Simulation summary

## ordered Ga₀.₈Al₀.₂As (I-4m2)
PET-MAD-S 1.6 (machine-learned potential) results
elastic Debye temperature: 332.0 K

## ordered Sn₀.₂₅Si₀.₇₅ (Fmm2)
PET-MAD-S 1.6 (machine-learned potential) results
remark: without LO-TO splitting
highest zone-center phonon: 463 cm-1

## ZrN (P6₃/mmc), +3% equibiaxial strain in (0001), other strain components zero
PBE results
density of states within about 0.2 eV of the Fermi level: 0.260 states/eV per atom

## ordered W₀.₅Mo₀.₅O₃ (Cmcm)
SevenNet-l3i5 (machine-learned potential) results
volume: 15 Å³/atom

## cinnabar-phase HgSe
PBEsol results
lattice constant a: 4.026 Å
lattice constant c: 9.863 Å
density: 10.06 g/cm³
mean distance to the nearest neighbour: 2.777 Å
shortest distance from Hg to another atom: 2.777 Å
experiment: HgSe (tiemannite, F-43m): density = 8.266 g/cm³

## GeF₂ (P2₁2₁2₁)
rev-vdW-DF2 results
remark: doubtful: two programs disagree under rev-vdW-DF2
volume: 16 Å³/atom
experiment: volume = 16.73 Å³/atom (diffraction)

## Zr₃Sn₃N₈ (R-3m), fixed Zr₃Ge₃N₈ cell
HSE06@PBE results
computed smallest direct gap: 3.255 eV

## InGaSSe (P-3m1)
PET-MAD-S 1.6+D3(BJ) (machine-learned potential) results
volume: 25 Å³/atom

## PtMnSi (F-43m)
SevenNet-l3i5 (machine-learned potential) results
elastic constant C11: 115.8 GPa
elastic constant C12: 120.9 GPa
elastic constant C44: -13.79 GPa

## CdZn₆Se₂Te₅ (R3m)
MACE-MPA-0 (machine-learned potential) results
bulk modulus: 45 GPa

## ordered MoS₀.₅Te₁.₅ (P3m1)
HSE06 results
computed smallest direct gap: 0.961 eV

## SrPbTi₂O₆ (P4/mmm)
HSE03 results
computed band gap: 3.0 eV
experiment: Pb0.5Sr0.5TiO3 (alloy): optical gap = 3.55 eV (film)

## FeSi-type RuSi (P2₁3), (001) biaxial strain, ε = -1.5%
PBE results
density: 8.161 g/cm³
mean distance to the nearest neighbour: 2.397 Å
shortest distance from Ru to its first shell of neighbours: 2.397 Å
longest distance from Ru to its first shell of neighbours: 2.903 Å
strain normal to the (001) plane: 1.759 %
experiment: unstrained RuSi (FeSi type, P213): density = 8.25 g/cm³

## ZnLaScO₄ (I4mm)
SevenNet-l3i5 (machine-learned potential) results
remark: without LO-TO splitting
highest zone-center phonon: 664 cm-1

## ordered CdS₀.₈Se₀.₂ (Imm2), -2.4% [001] uniaxial strain
Stillinger-Weber (force field) results
energy relative to the unstrained cell: 3.929 meV/atom
uniaxial stress, positive in tension: -2.025 GPa

## Sr₂SnPbO₆ (Pmm2)
PW91 results
formation energy: -1.9 eV/atom

## Ba₂AlTaO₆ (P4/mmm)
PET-OMat-S (machine-learned potential) results
volume: 13 Å³/atom

## Fe₃Co₂ (I4/mmm), (001) biaxial strain, ε = +1.5%
PBE results
magnetic moment: 2.3 μB/atom

## Pb₅Zr₃Ti₂O₁₅ (Cm), -1% [100] uniaxial strain
PBEsol results
volume: 14 Å³/atom

## PbZnTe₂ (I4/mcm), at p = 2 GPa
CHGNet 0.3.0 (machine-learned potential) results
volume: 28 Å³/atom

## Ti₃FeSi₄ (R3)
PBE results
density of states within about 0.2 eV of the Fermi level: 0.665 states/eV per atom
spin polarisation near the Fermi level: 3.05 %
largest spin moment on one atom: 0.966 μB

## Cs₂ScTlCl₆ (Fm-3m)
PBEsol results
electron effective mass: 1.62 m_e

## GeSnSTe (R3m)
MACE-MPA-0 (machine-learned potential) results
remark: without LO-TO splitting
highest zone-center phonon: 199 cm-1

## Sn₂Ge₃SiN₈ (Cm), (001) biaxial strain, ε = +1.5%
HSE06@PBE results
computed smallest direct gap: 2.156 eV